Mg2GeO4 (space group Fd-3m) | AFQMC on the volume (with the RPA's size correction and r2SCAN's curve) | volume by AFQMC 10.04 Å³ per atom | bulk modulus by AFQMC 180 GPa [experimental value: volume 10.01 Å³/atom (diffraction), bulk modulus 179 GPa (spinel, single crystal, 298 K, adiabatic)]